[HSE06@PBE] CdO6Sn5 (space group Cm): calculated VBM–CBM gap = 1.02 eV
[PBE] Mg3As2O8 (space group P21/c): average of the 4 shortest interatomic distances from the As site = 1.720 Å
[PBE] rock-salt AsZr, under biaxial strain of +1.5% in the (001) plane: DOS within ~0.2 eV of EF = 0.537 states/eV per atom, mean Fermi velocity ⟨vF⟩ = 6.930 10⁵ m/s, mean in-plane stress σ∥ (positive = tensile) = 4.188 GPa
[PBE] ZrCr6Ge6 (space group P6/mmm): volume = 14.1 Å³/atom
[GFN1-xTB (tight binding)] SnSi3 (space group Fmm2), +2% uniaxial strain along [001]: lowest optical phonon frequency at Γ (imaginary shown as negative) = 77.59 cm⁻¹
[PET-MAD-S 1.6 (machine-learned potential)] Al5As4Sb (space group I-4m2), +0.5% biaxial strain in the (001) plane: strain energy per atom = 0.362 meV/atom, mean in-plane stress σ∥ (positive = tensile) = 0.478 GPa
[WC] In2Ti (space group I4/mmm): mean Fermi velocity ⟨vF⟩ = 3.625 10⁵ m/s
[rev-vdW-DF2] CdSeSnTe (space group P-6m2): volume = 36.2 Å³/atom
[PBEsol] Ni3PtSi4 (space group Pm), -2.4% equibiaxial strain in (001), other strain components zero: strain energy per atom = 21.78 meV/atom, mean in-plane stress σ∥ (positive = tensile) = -12.03 GPa
[PBE0@PBE] Nb2O6Pb (space group R3), under biaxial strain of +1% in the (0001) plane: calculated VBM–CBM gap = 5.14 eV
[PET-OMat-S (machine-learned potential)] HfWV2O8 (space group Cmm2): lowest optical phonon frequency at Γ (imaginary shown as negative) = 117.1 cm⁻¹
[PBEsol+D3(BJ)] LiNO3 (space group R-3c), +1% uniaxial deformation along [11-20]: volume = 9.3 Å³/atom
[PBEsol] HfNbO8Ti2 (space group Cm), under biaxial strain of -1.6% in the (100) plane: strain energy per atom = 5.612 meV/atom, mean in-plane stress σ∥ (positive = tensile) = -4.116 GPa
[r2SCAN] B2FeNi (space group P2_1/m): calculated VBM–CBM gap = 0.00 eV
[MACE-MPA-0 (machine-learned potential)] CO8Si3 (space group Cmmm): volume = 7.8 Å³/atom
[PBEsol] ordered Sc0.4In0.2Al0.4N (space group R3m): formation energy = -1.23 eV atom⁻¹
[PBE+U] EuIn2PdZn2 (space group Cmcm): largest atomic spin magnetic moment = 6.740 μ_B
[EAM (force field)] Co2Fe2NiPt (space group P4mm), under biaxial strain of +1.2% in the (001) plane: strain energy per atom = 1.684 meV/atom, mean in-plane stress σ∥ (positive = tensile) = 1.965 GPa
[PBEsol] OPd (space group P6_3mc): volume = 11.9 Å³/atom [expt.: OPd (P42/mmc): volume 12.23 Å³/atom (diffraction)]
[PBE] ordered GaP0.4As0.6 (space group I-4m2), +1% uniaxial deformation along [100]: calculated VBM–CBM gap = 0.59 eV [expt.: unstrained GaP0.4As0.6 (alloy, F-43m): band gap 1.91 eV (300 K)]
[GLLB-SC] AsLiO3 (space group R-3c), under biaxial strain of +1% in the (0001) plane (remark: doubtful): directional harmonic mean hole mass ⟨1/mh*⟩⁻¹ = 2.087 m0
[r2SCAN] orthorhombic SnTi3, +2% uniaxial deformation along [010]: DOS within ~0.2 eV of EF = 0.848 states/eV per atom, strain energy per atom = 2.829 meV/atom, uniaxial stress (tension positive) = 2.889 GPa
[PBE] tetragonal perovskite O3PbTi, under biaxial strain of +1% in the (001) plane: strain component in the direction normal to (001) = -2.199 %
[PBEsol] AgAuI2 (space group P3m1): volumetric mass density = 7.052 g/cc, mean nearest-neighbor separation = 2.767 Å, unit-cell parameter a = 4.542 Å, c = 7.362 Å, average of the 4 shortest interatomic distances from the Au site = 2.762 Å